First-principles data

Hf3Ta2Ge3 (space group P6_3/mcm, no. 193); DFT (PBEsol); electronic density of states near the Fermi level (within about 0.4 eV) 0.560 states/eV per atom
TiRu4Al3 (space group I4/mmm, no. 139); HSE06 hybrid DFT; electronic density of states near the Fermi level (within about 0.4 eV) 0.545 states/eV per atom
Ni (space group Fm-3m), (001) surface, 12.1 Å film; PET-OMat-S (machine-learned potential); γ_surf 2.45 J m-2 [measured: Ni (Fm-3m): mean surface energy = 1.82 J/m²]
Sr5Ge3 (space group I4/mcm, no. 140), lanthanum atom occupying a strontium lattice site (4-fold site), 10% La doping; r2SCAN meta-GGA (remark: doubtful: the average over energy may be far from the value at the Fermi level itself, and can even change the other way); electronic density of states near the Fermi level (within about 0.4 eV) 0.330 states/eV per atom
Sc4PtNi3(11-20) surface (space group R-3m, no. 166), d_slab = 4.5 Å; HSE06 hybrid DFT (remark: doubtful); electronic density of states near the Fermi level (within about 0.2 eV) 0.609 states/eV per atom
Zr6IrSn2 (space group P-62m, no. 189), arsenic atom occupying a tin lattice site, 1 out of 6; r2SCAN meta-GGA; electronic density of states near the Fermi level (within about 0.4 eV) 0.899 states/eV per atom
ordered ZrIn0.5Al0.5 (space group I-4m2, no. 119); HSE12s; theoretical VBM–CBM gap 0.00 eV
TiMoSe3Te (space group P3m1, no. 156), phosphorus atom occupying a selenium lattice site (site 2 of 3), 1 out of 12; DFT-LDA; electronic density of states near the Fermi level (within about 0.4 eV) 0.454 states/eV per atom
ordered Cd0.4Hg0.4Zn0.2S (space group Cm, no. 8); MACE-MPA-0 (machine-learned potential); modulus of rigidity (Hill average) 16.84 GPa; Hill-averaged Young's modulus 45.61 GPa; Poisson's ratio from the Hill-averaged bulk and shear moduli 0.354; longitudinal sound velocity v_l (polycrystalline) 3.649 km s⁻¹; isotropic aggregate V_S 1.734 km s⁻¹; θ_D from elastic constants 197.9 K
SnSi2Ge3 (space group P63mc), neutral Si vacancy (site 2 of 2), 36-atom cell, from the pure elements; DFT-LDA (remark: doubtful: it includes the strain energy of another functional's geometry); formation enthalpy 0.71 eV
GaAlGe(110) surface (space group F-43m, no. 216), d_slab = 11.0 Å; DFT (PBEsol); γ_surf 0.73 J m-2
CsRhSe2 (space group R3m, no. 160); r2SCAN meta-GGA; heat of formation -0.82 eV/atom
Zn4Se3Te (space group Amm2), Sb substituting for Te, 1 in 4; HSE06 hybrid DFT (remark: doubtful); substitution energy 1.99 eV
TaMoS4 (space group P-6m2, no. 187), arsenic atom occupying a sulfur lattice site (next to 3 Mo), 1 out of 16; r²SCAN+D3(BJ); electronic density of states near the Fermi level (within about 0.4 eV) 0.482 states/eV per atom
RuCrO4 (space group Cmmm, no. 65); HSE06 hybrid DFT (remark: doubtful); maximum local spin moment 2.485 μ_B
ZrWCoSi2(100) surface (space group I-4m2, no. 119), d_slab = 5.6 Å; HISS; theoretical VBM–CBM gap 0.00 eV
CrMn2Si(110) surface (space group P4/mmm, no. 123), d_slab = 3.9 Å; DFT (PBEsol) (remark: doubtful); γ_surf 2.39 J m-2
wurtz-stannite AgCd2GaS4; RS-DDH; theoretical widest gap in the density of states around E_F 2.399 eV; theoretical occupied-unoccupied gap 2.399 eV [measured: band gap = 2.15 eV (300 K)]
Ta2MoN3(010) surface (space group Pmc2_1, no. 26), d_slab = 8.9 Å; r2SCAN meta-GGA; γ_surf 3.01 J m-2
NbRh2Cu (space group P4/mmm, no. 123), nickel atom occupying a copper lattice site, 1 out of 8; SevenNet-l3i5 (machine-learned potential); substitution energy -0.40 eV
Li3PSe4 (space group I-42m, no. 121); r2SCAN meta-GGA; photon energy at which the absorption coefficient reaches 10 μm⁻¹ 3.141 eV; 589 nm reflectivity 17.88 %; optical constant n at 589 nm 2.466; k at 589 nm 0.000; optical constant n at 193 nm 2.420; k at 193 nm 0.693
Eu2PBr (space group R-3m, no. 166); DFT (PBEsol); V/N 26.8 Å³ per atom [measured: volume = 30.39 Å³/atom (diffraction)]
CoNi4 (space group R-3m, no. 166), neutral cobalt-site vacancy, 35-atom host supercell; DFT (PBEsol); average outward movement of the atoms coordinating the defect site -0.024 angstrom; maximum host-atom displacement 0.031 angstrom
In4NP2As (space group Pmm2, no. 25), neutral hydrogen at an interstitial site, 32-atom cell, μ_i = μ_i(pure element); DFT-LDA (remark: doubtful: it includes the strain energy of another functional's geometry); formation enthalpy 0.07 eV
Sr2ZnO3 (space group Immm, no. 71), nitrogen atom occupying an oxygen lattice site (next to 1 Zn), 1 out of 15; DFT (PBEsol); substitution energy 5.02 eV
Nb5Mo (space group Cmmm, no. 65); MACE-MPA-0 (machine-learned potential); heat of formation -0.04 eV/atom
Na4BaAs2(11-20) surface (space group R-3m, no. 166), d_slab = 12.5 Å; DFT (PBEsol); E_vac − E_VBM 3.30 eV
Ag4Al3 (space group R3), neutral Al-on-Ag antisite (site 1 of 2), 28-atom cell; r²SCAN+rVV10; electronic density of states near the Fermi level (within about 0.4 eV) 0.309 states/eV per atom
LaNiAl (space group P2_1/c, no. 14), tin atom occupying an aluminum lattice site, 1 out of 8; r2SCAN meta-GGA; substitution energy -0.39 eV
rock-salt ZrN; AM05; electronic density of states near the Fermi level (within about 0.4 eV) 0.314 states/eV per atom
Zr2NbAg (space group P4/mmm, no. 123); HSE06 hybrid DFT; electronic density of states near the Fermi level (within about 0.2 eV) 0.819 states/eV per atom; mean Fermi speed 4.372 10⁵ m/s
TiO2(001) surface (space group Pnma, no. 62), d_slab = 18.1 Å; r2SCAN meta-GGA; CBM depth below vacuum 3.85 eV [measured: TiO2 (rutile, P42/mnm): electron affinity = 4 eV (single crystal, derived from Au barrier height, assuming effective mass 9 m0, Au Schottky barrier)]